At the r2SCAN level, Ba6Sr5Ca (C2/m) shows a D(E) averaged from about 0.4 eV below to about 0.4 eV above EF of 1.517 states/eV per atom.
At the PBEsol level, Co8Si (I4/mmm) shows an elastic constant C13 of 195.1 GPa, an elastic constant C33 of 332.8 GPa, an elastic constant C44 of 158.4 GPa, a maximum atom-resolved spin moment of 1.427 μ_B, a Hill-averaged Poisson ratio of 0.300 and an aggregate compressional wave velocity VP of 6.607 km/s.
At the r2SCAN+D3(BJ)-ATM level, Sc substituting for V in Ta2VO6 (P42/mnm) (1 in 4) (remark: not the ground state; doubtful: it includes the strain energy of another functional's geometry) shows a ΔE_sub of -2.45 eV.
According to HSE06, Y3Sc3P2As3Sb (Cm) has a ΔEf of -1.61 eV/atom.
At the PBEsol level, EuCa2Sn4 (Immm, No. 71) shows a net spin moment of 1.00 μ_B/atom.
At the HSE06 level, a (100)-oriented film of CaCu9Cd2 (thickness ≈ 8 Å) shows a calculated Eg of 0.00 eV.
At the LDA level, TaNb3P4 (Cm, No. 8) shows a calculated HOMO-LUMO energy gap ΔEHL of 0.000 eV.
According to r2SCAN, the (001) surface of CrIr4 (I4/m) (3.8 Å film) (remark: doubtful) has a D(E) averaged from about 0.2 eV below to about 0.2 eV above EF of 1.242 states/eV per atom, a DOS spin polarization near EF of 28.79 % and a maximum atom-resolved spin moment of 3.424 μ_B.
At the r2SCAN level, Ti4BN2 (Cmcm, No. 63) shows a unit cell dimension a of 3.046 Å, a unit-cell parameter b of 9.882 Å and a c-axis length of 10.21 Å.
According to r2SCAN, a neutral Rh vacancy in SrRh2SiGe (I4mm, No. 107) (25 atoms per supercell, pure elements as reference) has a defect formation enthalpy ΔHf of 2.44 eV.
According to r2SCAN+D3(BJ), HfZrTiTe6 (Cm, No. 8) has a D(E) averaged from about 0.4 eV below to about 0.4 eV above EF of 0.341 states/eV per atom.
At the HSE06 level, W at the Ta position in gallium tantalate (I4_1md, No. 109) (1/8 substitution) shows a calculated largest Eg near the Fermi energy of 2.026 eV, a calculated HOMO-LUMO energy gap ΔEHL of 1.853 eV and a total spin moment ms of the cell of 1 μ_B. In experiments on undoped GaTaO4 (P2/c), the band gap is 4.61 eV (powder, diffuse reflectance).
At the RPA@r2SCAN level, Ni3Si2Ge2 (Cm, No. 8) shows an enthalpy of mixing ΔH_mix from the R-3m end members Ni3Si4 and Ni3Ge4 of 12.49 meV atom⁻¹.
At the r2SCAN+SOC level, a neutral Ti vacancy in TiCuSb (I4/mmm, No. 139) (30 atoms per supercell, pure elements as reference) (remark: doubtful: it includes the strain energy of another functional's geometry) shows a defect formation enthalpy ΔHf of 0.45 eV.
At the r2SCAN+SOC level, Bi at the Te position in Cu2NiZnTe4 (I-42m, No. 121) (1/16 substitution) shows a D(E) averaged from about 0.4 eV below to about 0.4 eV above EF of 0.673 states/eV per atom.
According to revM06, Co at the Li position in NaLiZnO2 (C2/m, No. 12) (1/6 substitution) (remark: doubtful) has a calculated largest Eg near the Fermi energy of 2.041 eV.
According to r2SCAN, Sr substituting for K (site 1 of 2) in K4Ta3NbO12 (R-3m) (1 in 8) has a unit cell dimension a of 5.653 Å, a c-axis length of 27.70 Å, an average distance from the impurity site to the 12 nearest atoms of 2.797 Å and a relative variation of the volume per atom of 0.453 %.
According to r2SCAN+rVV10, the (001) surface of CoCu8 (I4/mmm) (3.6 Å film) has a net spin moment of 0.23 μ_B/atom.
According to BEEF-vdW, Sn substituting for Al (site 2 of 3) in InAl3P3As (P1) (1 in 12) (remark: doubtful: it includes the strain energy of another functional's geometry) has a ΔE_sub of 2.14 eV.
At the r2SCAN level, the MgAgP(110) surface (F-43m, No. 216) (4.3 Å thick) shows a calculated Eg of 0.67 eV.
According to PBEsol, the Ag2Cu2In(11-20) surface (R-3m, No. 166) (10.1 Å thick) has a γ_surf of 0.70 J/m^2.
According to MACE-MPA-0 (machine-learned potential), Mn2Fe5Co (P3m1, No. 156) (remark: without LO-TO splitting) has a highest phonon wavenumber at q = 0 (without LO–TO splitting) of 231 cm⁻¹.
At the r2SCAN level, Tl at the Sn position in Nb2FePtSn2 (Fdd2, No. 43) (1/8 substitution) shows a unit cell dimension a of 8.687 Å, a unit-cell parameter b of 8.684 Å, a c-axis length of 12.14 Å, an average distance from the impurity site to the 10 nearest atoms of 2.915 Å and a relative variation of the volume per atom of 0.972 %.
According to r2SCAN, Mg2NH (Fd-3m, No. 227) has an average electron effective mass of 0.41 m0.